[PET-OMat-S (machine-learned potential)] Al1 C1 Hf1 Zr2 [#36]: G_Hill = 79.34 GPa, Hill-averaged Young's modulus = 197.4 GPa, Γ-point frequency of the computational cell's topmost phonon branch = 555.4 cm-1, mixing enthalpy with respect to Cmcm Zr3AlC and Cmcm Hf3AlC = 0.220 meV/atom, Voigt-Reuss-Hill Poisson ratio ν_VRH = 0.244, polycrystalline longitudinal sound velocity = 5.610 km s⁻¹
[N12-SX] Se1 Te1 Zn2 [#122], (110) surface, 14.5 Å thin film: calculated band gap Eg = 2.56 eV; vs lab value: bulk ZnSe0.5Te0.5 (alloy, F-43m): band gap 2.12 eV
[r2SCANh] LiNbO3-type MgTiO3, Pd_Ti, on 1 of 8 sublattice sites: calculated largest eigenvalue gap in the neighborhood of the Fermi level = 3.033 eV, calculated energy gap between occupied and unoccupied states = 3.033 eV; vs lab value: undoped MgTiO3 (geikielite, R-3): band gap 3.7 eV
[DFT-HSE06] Mn1 Mo1 Nb1 Ta1 [#216], (110) surface, 6.6 Å thin film: average DOS within approximately ±0.2 eV of the Fermi level = 0.673 states/eV per atom, spin polarization near the Fermi level = -18.99 %, largest local spin magnetic moment μ_spin = 4.064 μ_B
[DFT-HSE06] Hf2 S7 Se3 Zr3, Sn_Hf (next to 2 S and 4 Se) in a sheet, on 1 of 4 sublattice sites: ΔE_sub = 4.10 eV
[DFT (LDA)] Mo3 Se1 Te7 V1 [#156], I_Te (site 6 of 7), on 1 of 21 sublattice sites (remark: doubtful: it includes the strain energy of another functional's geometry): ΔE_sub = -0.66 eV
[DFT-HSE06] Cu1 Ge1 Zr1 [#129], Ag_Cu, on 1 of 8 sublattice sites: average DOS within approximately ±0.4 eV of the Fermi level = 0.314 states/eV per atom
[DFT-PBEsol] A15 Nb3Ga: mean atomic volume = 16.8 Å^3/atom; vs lab value: volume 17.21 Å³/atom (diffraction)
[HSE06+D3] Br3 I5 Li2 Y2 [#8]: calculated band gap Eg = 3.38 eV
[DFT (LDA)] RuCo5Cu2 [P-6m2], Ni substituting for Cu, 25% Ni: average DOS within approximately ±0.4 eV of the Fermi level = 1.167 states/eV per atom, spin polarization near the Fermi level = -22.51 %, total spin magnetic moment of the cell = 15.54 μ_B, largest local spin magnetic moment μ_spin = 1.557 μ_B
[DFT-HSE06] CuAl2-type FeSn2 (remark: not the ground state): average DOS within approximately ±0.4 eV of the Fermi level = 0.302 states/eV per atom, spin polarization near the Fermi level = 0.66 %, largest local spin magnetic moment μ_spin = 2.687 μ_B; vs lab value: ordered moment 1.7 μB (for Fe, at 5 K)
[DFT-r2SCAN] Cu2 Se1 Si1 Te2 [#36]: formation energy per atom = -0.16 eV per atom
[PET-OMAD-S (machine-learned potential)] Al1 Pd2 Pt1 [#69], Al_Pd^0 (12-fold site), 32-atom supercell, referenced to the pure elements: defect formation energy = -1.30 eV
[DFT-r2SCAN] La2 Y3 [#166]: a-axis length = 3.674 Å, length of lattice vector c = 44.39 Å, crystallographic density Dx = 5.226 g/cc, mean nearest-neighbour (NN) spacing = 3.614 Å, minimum interatomic distance = 3.572 Å
[DFT-HSE06] Mo1 O2 Rb2 S2 [#15], (001) surface, 4.2 Å thin film: mean nearest-neighbour (NN) spacing = 2.203 Å, extent of the slab's atomic coordinates along the surface normal = 3.338 Å, minimum interatomic distance = 1.739 Å
[r2SCAN+D3(BJ)] Hf2TiSe4Te2 [Cm], sheet, 2 layers: energy of cleavage = 0.37 J/m²